Simulation summary

Compound; Symmetry; Case; Functional; Volume [Å³/atom]; experimental value
orthorhombic Ru5Si3; Pbam; uniaxially strained by +2.4% along [001]; PET-OMat-S (machine-learned potential); 13; -
TiW; Cmmm; -1.5% uniaxial strain along [010]; PET-MAD-S 1.6 (machine-learned potential); 16; -
cubic PbTiO3; Pm-3m; -; r2SCAN; 12; PbTiO3 (P4mm): volume 12.66 Å³/atom (90 K, diffraction)
cubic perovskite cesium magnesium fluoride; -; uniaxially strained by +1.5% along [111]; PBEsol; 15; -
cubic GaMo4Te8; F-43m; -; PBE; 25; -
tetragonal ZnCuNaO2; I4mm; pressurized to 7.5 GPa; PBEsol; 11; -
AlSn; Pm-3m; -; PBE+D3(BJ); 22; -
HgZn3Te4; Cm; -; PBE; 32; -
Ni2NH; P-4m2; at 8 GPa; PBE; 8; -
tetragonal GeBiSbTe4; I-4m2; -; PET-OMat-S (machine-learned potential); 33; -
trigonal SnAs2CSe5; P3m1; -; LDA; 20; -
orthorhombic NbW2TiC4; Pmm2; pressurized to 5 GPa; SevenNet-l3i5 (machine-learned potential); 11; -